Computed values

At the PBEsol level, Ba3Y4O9 (barium yttrium oxide) (R3) shows a lattice constant a of 6.046 Å, a c-axis lattice parameter of 25.28 Å, a density ρ of 5.674 g cm⁻³ and an average distance from each atom to its closest neighbor of 2.293 Å. Experiment gives it a = 6.11, c = 25.187 Å (293 K, X-ray and neutron powder diffraction).
At the r2SCAN level, rock-salt CdS (Fm-3m) (-1% uniaxial strain along [111]) shows a lattice constant a of 5.453 Å, a density ρ of 5.919 g cm⁻³, an average distance from each atom to its closest neighbor of 2.726 Å, a min. S–1NN distance of 2.726 Å, a maximum first-shell bond length around sulfur of 2.726 Å and an avg. transverse strain ε_T of 0.310 %. When unstrained CdS (Fm-3m) is measured, a = 5.464 Å (powder). When unstrained CdS (hexagonal, P63mc) is measured, the density is 4.82 g/cm³ (298 K).
According to HSE06, BaMgAg2V2O8 (P-3) has a lattice constant a of 5.519 Å, a c-axis lattice parameter of 7.264 Å, a density ρ of 5.262 g cm⁻³, an average distance from each atom to its closest neighbor of 1.902 Å, a min. V–1NN distance of 1.661 Å and a maximum first-shell bond length around vanadium of 1.717 Å.
At the r2SCAN level, TaNb3Mo3Al intermetallic (R3) shows a lattice constant a of 7.241 Å, a c-axis lattice parameter of 8.869 Å, a density ρ of 9.579 g cm⁻³ and an average distance from each atom to its closest neighbor of 2.627 Å.
At the r2SCAN level, Hg3ZnSeTe3 (Pmm2) (biaxially strained by +2.4% in the (001) plane) shows a lattice constant a of 4.600 Å, a b lattice parameter of 9.201 Å, a c-axis lattice parameter of 6.160 Å, a density ρ of 7.190 g cm⁻³, an average distance from each atom to its closest neighbor of 2.686 Å and a min. Zn–1NN distance of 2.653 Å.
At the r2SCAN level, tetragonal perovskite SnTiO3 (P4mm) shows a lattice constant a of 3.805 Å, a density ρ of 5.374 g cm⁻³, an average distance from each atom to its closest neighbor of 1.946 Å and a mean Sn–neighbor distance (8 nearest neighbors) of 2.593 Å.
According to r2SCAN, InGaAl2N4 (indium gallium aluminum nitride) (C2/m) (at 2.5 GPa) has a lattice constant a of 9.983 Å, a b lattice parameter of 2.989 Å, a c-axis lattice parameter of 5.213 Å, a density ρ of 6.384 g cm⁻³, an average distance from each atom to its closest neighbor of 2.049 Å and a min. Ga–1NN distance of 2.142 Å.
According to r2SCAN, InGaPSb (R3m) has a lattice constant a of 4.253 Å, a c-axis lattice parameter of 41.97 Å, a density ρ of 5.113 g cm⁻³, an average distance from each atom to its closest neighbor of 2.575 Å, a min. Ga–1NN distance of 2.541 Å and a maximum first-shell bond length around gallium of 2.662 Å.
At the r2SCAN level, LaRuCoB2 (I-4m2) shows a lattice constant a of 3.793 Å, a c-axis lattice parameter of 10.14 Å, a density ρ of 7.297 g cm⁻³, an average distance from each atom to its closest neighbor of 2.273 Å and a mean La–neighbor distance (18 nearest neighbors) of 3.200 Å.
According to PBEsol, Mn2As2O7 (C2/m) (remark: not the ground state) has a lattice constant a of 6.683 Å, a b lattice parameter of 8.720 Å, a c-axis lattice parameter of 4.835 Å, a density ρ of 4.490 g cm⁻³, an average distance from each atom to its closest neighbor of 1.772 Å and a β (conventional cell) of 102.6 degrees. In experiments on it, a = 6.745, b = 8.756, c = 4.8 Å (295 K, X-ray diffraction, on the paper's own axes).
According to r2SCAN, ordered V5In0.5Ga0.5 (C2/m) (biaxially strained by +2% in the (100) plane) has a lattice constant a of 8.637 Å, a b lattice parameter of 6.319 Å, a c-axis lattice parameter of 6.689 Å, a density ρ of 6.736 g cm⁻³, an average distance from each atom to its closest neighbor of 2.543 Å and a min. Ga–1NN distance of 2.675 Å.
At the r2SCAN level, antiperovskite Mg3NBi shows a lattice constant a of 4.396 Å, a density ρ of 5.785 g cm⁻³ and an average distance from each atom to its closest neighbor of 2.380 Å.
At the r2SCAN level, Cs2PbCl3I (I4mm) shows a lattice constant a of 5.679 Å, a c-axis lattice parameter of 18.41 Å, a density ρ of 3.951 g cm⁻³ and an average distance from each atom to its closest neighbor of 3.117 Å.
According to r2SCAN, Sr2SnO2SeS (Cm) (+0.5% biaxial strain in the (100) plane) has a lattice constant a of 12.14 Å, a b lattice parameter of 3.911 Å, a c-axis lattice parameter of 7.207 Å, a density ρ of 4.959 g cm⁻³, an average distance from each atom to its closest neighbor of 2.323 Å and a min. Sn–1NN distance of 1.982 Å.
According to r2SCAN, CaPbCdO2Cl2 (Cm) has a lattice constant a of 12.49 Å, a b lattice parameter of 3.827 Å, a c-axis lattice parameter of 7.248 Å, a density ρ of 5.268 g cm⁻³, an average distance from each atom to its closest neighbor of 2.363 Å and a β (conventional cell) of 122.7 degrees.
According to r2SCAN, ordered Mg0.5Zn0.5O (C2/m) (at 10 GPa) has a lattice constant a of 9.781 Å, a b lattice parameter of 2.948 Å, a c-axis lattice parameter of 5.101 Å, a density ρ of 5.580 g cm⁻³, an average distance from each atom to its closest neighbor of 2.072 Å and a min. Zn–1NN distance of 2.093 Å.
According to r2SCAN, KNa2POS3 (Cm) (biaxially strained by +4.5% in the (001) plane) has a lattice constant a of 8.097 Å, a b lattice parameter of 9.987 Å, a c-axis lattice parameter of 5.648 Å, a density ρ of 2.146 g cm⁻³, an average distance from each atom to its closest neighbor of 2.118 Å and a min. O–1NN distance of 1.531 Å.
At the PBEsol level, TaNb2V2N5 (tantalum niobium vanadium nitride) (P3m1) shows a lattice constant a of 2.859 Å, a c-axis lattice parameter of 13.84 Å, a density ρ of 9.136 g cm⁻³ and an average distance from each atom to its closest neighbor of 2.132 Å.
According to r²SCAN+D3(BJ), C2HgN2 (I-42d) (at 2 GPa) has a lattice constant a of 9.256 Å, a c-axis lattice parameter of 8.301 Å, a density ρ of 4.719 g cm⁻³, an average distance from each atom to its closest neighbor of 1.328 Å, a min. Hg–1NN distance of 2.024 Å and a maximum first-shell bond length around mercury of 2.024 Å. Measurements on C2HgN2 (I-42d) at ambient pressure find a density of 3.996 g/cm³. Measurements on C2HgN2 (I-42d) at ambient pressure find a = 9.692, c = 8.902 Å (diffraction).
At the PBEsol level, mohite (Cu2SnS3) (-0.5% [001] uniaxial strain) shows a lattice constant a of 6.589 Å, a b lattice parameter of 11.44 Å, a c-axis lattice parameter of 6.582 Å, a density ρ of 4.855 g cm⁻³, an average distance from each atom to its closest neighbor of 2.292 Å and a min. S–1NN distance of 2.262 Å. In the lab, Cu2SnS3 (Cc) shows a = 6.65, b = 11.53, c = 6.66 Å (powder, on the paper's own axes). In the lab, unstrained Cu2SnS3 (monoclinic, Cc) shows a density of 4.708 g/cm³ (X-ray density).
According to r2SCAN, NbVIr2 intermetallic (P4/mmm) has a lattice constant a of 2.819 Å, a c-axis lattice parameter of 7.409 Å, a density ρ of 14.90 g cm⁻³ and an average distance from each atom to its closest neighbor of 2.658 Å.
According to r2SCAN, CuZnGaSe3 (Cm) has a lattice constant a of 13.15 Å, a b lattice parameter of 3.971 Å, a c-axis lattice parameter of 5.631 Å, a density ρ of 5.442 g cm⁻³, an average distance from each atom to its closest neighbor of 2.403 Å and a β (conventional cell) of 115.3 degrees.
At the r2SCAN level, CsRbLa2O4 (P-6m2) shows a lattice constant a of 3.749 Å, a c-axis lattice parameter of 13.43 Å, a density ρ of 5.691 g cm⁻³ and an average distance from each atom to its closest neighbor of 2.617 Å.
At the r²SCAN+D3(BJ) level, ordered PtSe1.2Te0.8 (P3m1) (at 1.5 GPa) shows a lattice constant a of 3.867 Å, a c-axis lattice parameter of 24.86 Å, a density ρ of 10.11 g cm⁻³, an average distance from each atom to its closest neighbor of 2.580 Å, a min. Se–1NN distance of 2.546 Å and a maximum first-shell bond length around selenium of 2.568 Å.
According to r2SCAN, HfMoGe (hafnium molybdenum germanide) (Pnma) (biaxially strained by -1% in the (010) plane) has a lattice constant a of 6.909 Å, a b lattice parameter of 3.573 Å, a c-axis lattice parameter of 8.232 Å, a density ρ of 11.34 g cm⁻³, an average distance from each atom to its closest neighbor of 2.621 Å and a min. Mo–1NN distance of 2.558 Å.
At the r2SCAN level, MgNiP (magnesium nickel phosphide) (P-6m2) shows a lattice constant a of 3.729 Å, a c-axis lattice parameter of 3.680 Å, a density ρ of 4.270 g cm⁻³ and an average distance from each atom to its closest neighbor of 2.379 Å.
According to r2SCAN, TiMo2RuN2 (titanium molybdenum ruthenium nitride) (Imm2) has a lattice constant a of 4.207 Å, a b lattice parameter of 4.211 Å, a c-axis lattice parameter of 7.948 Å, a density ρ of 8.699 g cm⁻³ and an average distance from each atom to its closest neighbor of 2.072 Å.
At the r2SCAN level, FePb intermetallic (Cmmm) shows a lattice constant a of 5.491 Å, a b lattice parameter of 9.520 Å, a c-axis lattice parameter of 4.721 Å, a density ρ of 10.62 g cm⁻³, an average distance from each atom to its closest neighbor of 2.778 Å and a mean Pb–neighbor distance (6 nearest neighbors) of 2.811 Å.
According to r2SCAN, Zr3SnO8 (P-43m) has a lattice constant a of 5.128 Å, a density ρ of 6.407 g cm⁻³ and an average distance from each atom to its closest neighbor of 2.064 Å.
At the r2SCAN level, Mg2RhAu4 intermetallic (I4/mmm) shows a lattice constant a of 5.540 Å, a c-axis lattice parameter of 8.217 Å, a density ρ of 12.37 g cm⁻³ and an average distance from each atom to its closest neighbor of 2.770 Å.
At the rVV10 level, GaTe (gallium telluride) (Cm) shows a lattice constant a of 7.215 Å, a b lattice parameter of 4.172 Å, a c-axis lattice parameter of 8.732 Å, a density ρ of 5.190 g cm⁻³, an average distance from each atom to its closest neighbor of 2.601 Å and a mean Te–neighbor distance (3 nearest neighbors) of 2.725 Å. Measurements on GaTe (monoclinic, C2/m) find a density of 5.44 g/cm³.
At the PBEsol level, Pb2SnS3 (lead tin sulfide) (P-3m1) shows a lattice constant a of 4.137 Å, a c-axis lattice parameter of 10.13 Å, a density ρ of 6.959 g cm⁻³ and an average distance from each atom to its closest neighbor of 2.913 Å.